{"compound": "Ba(ClO3)2·H2O", "space_group": "C2/c", "method": "r²SCAN", "Pugh's ductility index (B/G)": 2.34, "longitudinal speed of sound [km/s]": 4.12, "transverse acoustic velocity [km/s]": 2.15, "mean sound velocity v_m [km/s]": 2.40, "θ_Debye [K]": 299, "amorphous limit of the lattice thermal conductivity [W/(m·K)]": 0.82}
{"compound": "Cs4KLiFe2F12", "space_group": "R-3m, rhombohedral", "method": "r2SCAN+U", "Pugh's ductility index (B/G)": 2.23, "longitudinal speed of sound [km/s]": 3.62, "transverse acoustic velocity [km/s]": 1.92, "mean sound velocity v_m [km/s]": 2.14, "θ_Debye [K]": 244, "amorphous limit of the lattice thermal conductivity [W/(m·K)]": 0.61}
{"compound": "CuMg2WO6", "space_group": "P2_1/c, monoclinic", "method": "r²SCAN", "Pugh's ductility index (B/G)": 1.84, "longitudinal speed of sound [km/s]": 6.00, "transverse acoustic velocity [km/s]": 3.37, "mean sound velocity v_m [km/s]": 3.75, "θ_Debye [K]": 509, "amorphous limit of the lattice thermal conductivity [W/(m·K)]": 1.5}
{"compound": "La2ZnSe4", "space_group": "Fd-3m, cubic", "method": "r2SCAN+rVV10", "Pugh's ductility index (B/G)": 2.80, "longitudinal speed of sound [km/s]": 3.96, "transverse acoustic velocity [km/s]": 1.95, "mean sound velocity v_m [km/s]": 2.19, "θ_Debye [K]": 210, "amorphous limit of the lattice thermal conductivity [W/(m·K)]": 0.45}
{"compound": "BiTaS4", "space_group": "C2/m", "method": "r2SCAN+rVV10", "remark": "metallic, and in good metals electrons carry most of the heat", "Pugh's ductility index (B/G)": 1.44, "longitudinal speed of sound [km/s]": 3.36, "transverse acoustic velocity [km/s]": 2.02, "mean sound velocity v_m [km/s]": 2.23, "θ_Debye [K]": 232, "amorphous limit of the lattice thermal conductivity [W/(m·K)]": 0.50}
{"compound": "KHgAs", "space_group": "P6_3/mmc, hexagonal", "method": "r2SCAN+rVV10", "remark": "metallic, and in good metals electrons carry most of the heat", "Pugh's ductility index (B/G)": 1.60, "longitudinal speed of sound [km/s]": 3.11, "transverse acoustic velocity [km/s]": 1.82, "mean sound velocity v_m [km/s]": 2.02, "θ_Debye [K]": 195, "amorphous limit of the lattice thermal conductivity [W/(m·K)]": 0.40}
{"compound": "CaCu(AsO4)(OH)", "space_group": "P212121", "method": "r²SCAN", "Pugh's ductility index (B/G)": 2.08, "longitudinal speed of sound [km/s]": 5.93, "transverse acoustic velocity [km/s]": 3.21, "mean sound velocity v_m [km/s]": 3.58, "θ_Debye [K]": 479, "amorphous limit of the lattice thermal conductivity [W/(m·K)]": 1.4}
{"compound": "Sc3NiAu2", "space_group": "P4/mmm, tetragonal", "method": "r²SCAN", "remark": "metallic, and in good metals electrons carry most of the heat", "Pugh's ductility index (B/G)": 2.82, "longitudinal speed of sound [km/s]": 4.37, "transverse acoustic velocity [km/s]": 2.14, "mean sound velocity v_m [km/s]": 2.41, "θ_Debye [K]": 273, "amorphous limit of the lattice thermal conductivity [W/(m·K)]": 0.70}
{"compound": "Sr4CaSi3", "space_group": "I4/mcm, tetragonal", "method": "r²SCAN", "remark": "metallic, and in good metals electrons carry most of the heat", "Pugh's ductility index (B/G)": 1.39, "longitudinal speed of sound [km/s]": 4.75, "transverse acoustic velocity [km/s]": 2.88, "mean sound velocity v_m [km/s]": 3.18, "θ_Debye [K]": 300, "amorphous limit of the lattice thermal conductivity [W/(m·K)]": 0.59}
{"compound": "black P", "space_group": "Cmce", "method": "r2SCAN+rVV10", "Pugh's ductility index (B/G)": 1.55, "longitudinal speed of sound [km/s]": 4.98, "transverse acoustic velocity [km/s]": 2.94, "mean sound velocity v_m [km/s]": 3.25, "θ_Debye [K]": 359, "amorphous limit of the lattice thermal conductivity [W/(m·K)]": 0.83, "experiment": "Debye temperature = 306 K (single crystal, calorimetric, relaxation calorimetry)"}
{"compound": "Rb3GeS3", "space_group": "C2/m, monoclinic", "method": "r2SCAN+rVV10", "Pugh's ductility index (B/G)": 1.74, "longitudinal speed of sound [km/s]": 3.52, "transverse acoustic velocity [km/s]": 2.01, "mean sound velocity v_m [km/s]": 2.23, "θ_Debye [K]": 213, "amorphous limit of the lattice thermal conductivity [W/(m·K)]": 0.43}
{"compound": "Pd6Cu5Te", "space_group": "Immm", "method": "r²SCAN", "remark": "metallic, and in good metals electrons carry most of the heat", "Pugh's ductility index (B/G)": 3.60, "longitudinal speed of sound [km/s]": 4.51, "transverse acoustic velocity [km/s]": 2.03, "mean sound velocity v_m [km/s]": 2.29, "θ_Debye [K]": 282, "amorphous limit of the lattice thermal conductivity [W/(m·K)]": 0.82}